First-principles data

When AuPb4 (Ccce) (started as Ccce) is calculated with EAM (force field), the volume is 29.8 Å³ per atom. When Cd2SSe (R3m) is calculated with SCAN, the volume is 26.9 Å³ per atom. We ran MACE-MPA-0 (machine-learned potential) on manganese telluride (P6_3/mmc) and found that its volume is 23.9 Å³ per atom. In experiments on it, the volume is 25.25 Å³/atom (diffraction). We ran PBEsol on NbAlPb2O6 (Pmm2) and found that its volume is 12.2 Å³ per atom. When strontium oxide (P4/nmm) is calculated with r²SCAN+rVV10, the volume is 16.3 Å³ per atom. Experimentally, SrO (Fm-3m) has a volume of 14.99 Å³/atom (diffraction). We ran PBE on AlGaInP3 (P3m1) (-0.75% axial strain in the [1-100] direction) and found that its volume is 22.5 Å³ per atom. We ran PET-OMat-S (machine-learned potential) on ZrMoN2 (P-3m1) (-2% uniaxial strain along [0001]) and found that its volume is 11.2 Å³ per atom. When CoSrPO2 (P4/mmm) is calculated with PET-OMat-S (machine-learned potential), the volume is 14.8 Å³ per atom. When ZrNb5 (P2/m) (-0.75% uniaxial strain along [010]) is calculated with ADP (force field), the volume is 18.5 Å³ per atom. We ran LDA on BiScO3 (P4mm) (at 2 GPa) and found that its volume is 13.5 Å³ per atom. Experiment gives BiScO3 (C2) at ambient pressure a volume of 13.73 Å³/atom (diffraction). We ran PET-MAD-S 1.6+D3(BJ) (machine-learned potential) on InScN2 (C2/m) (under biaxial strain of +1% in the (001) plane) and found that its volume is 12.0 Å³ per atom. We ran PBE on hexagonal diamond tin (P6_3/mmc) and found that its volume is 36.8 Å³ per atom. Experiment gives Sn (I41/amd) a volume of 27.05 Å³/atom (diffraction).